Q: What does PBE+D3(BJ) give for a nanosheet of ordered Cd0.5Zn0.5Cl2 (space group C2/m, #12) (2-layer)?
A: The average nearest-neighbor distance is 2.513 Å, the geometric thickness (center to center of the outermost atoms) is 8.740 Å and the mean layer spacing is 5.861 Å.

Q: What does DFT (PBEsol) give for the (11-20) face of InF3 (indium fluoride) (space group R-3c, #167) (d_slab = 8.1 Å)?
A: The average nearest-neighbor distance is 2.023 Å, the slab thickness between the outermost nuclei is 8.268 Å and the shortest interatomic distance is 1.928 Å.

Q: What does DFT (PBEsol) give for merenskyite (PdTe2)?
A: The calculated electronic band gap is 0.0 eV.
In experiments on PdTe2 (P-3m1), the band gap is 0 eV (a metal, no gap).

Task: estimate the DFT (PBEsol) result for the Co-Cu-Sn compound Co3Cu3Sn2 (space group Pmm2, #25).
Answer: calculated electronic band gap 0.0 eV

Task: estimate the PET-OMAD-S (machine-learned potential) result for the (0 0 1) face of PdF2-type F2Mg (d_slab = 5.0 Å).
Answer: specific surface energy 0.8 J/m2

Task: estimate the HSE06@PBE result for a nanosheet of ordered In0.5Ga0.5Se (space group Cm, #8) (2-layer).
Answer: valence band maximum below the vacuum level 5.9 eV

Task: estimate the DFT (PBE) result for CdSSeZn (space group P3m1, #156).
Answer: volume per atom 25 Å3/atom

Task: estimate the DFT (PBE) result for Bi2SiZn (space group R3m, #160).
Answer: ΔE_f 0.3 eV/atom

Task: estimate the DFT (PBE) result for a C substitutional on N in HLi4N (space group I41/a, #88) (site fraction 1/10).
Answer: total magnetization of the cell 1 μ_B and highest spin moment of any atom 0.327 μ_B

Q: What does DFT (PBEsol) give for the (1 1 0) face of CoAuSb4 (cobalt gold antimonide) (space group P2/m, #10) (d_slab = 9.5 Å)?
A: The calculated electronic band gap is 0.0 eV.

Q: What does DFT (PBEsol) give for ordered Hf0.5Ti0.5N (space group P4/mmm, #123) (remark: doubtful: it includes the strain energy of another functional's geometry)?
A: The ΔE_f is -2.1 eV/atom.

Q: What does PW91 give for a (100)-oriented film of Fe3C (iron carbide) (~8 Å thick)?
A: The E_vac − E_F is 4.2 eV.

Q: What does DFT (LDA) give for the (1 0 0) face of MnP-type CoP (d_slab = 10.0 Å)?
A: The density of states within about 0.2 eV of the Fermi energy is 0.564 states/eV per atom.

Q: What does DFT (PBE) give for Sc5GaN6 (space group C2/m) (remark: doubtful: the gap is so narrow that the bands may be inverted)?
A: The hole effective mass m_h* harmonically averaged over directions is 0.358 m₀.

Task: estimate the DFT (PBE) result for a neutral interstitial N atom in fcc Ti (supercell size: 27 atoms).
Answer: density of states within about 0.4 eV of the Fermi energy 1.557 states/eV per atom

Task: estimate the DFT (r2SCAN) result for a La substitutional on Ba in BaMn2As2 (barium manganese arsenide) (space group I4/mmm, #139) (site fraction 1/5) (remark: doubtful: it includes the strain energy of another functional's geometry).
Answer: energy of substitution 0.8 eV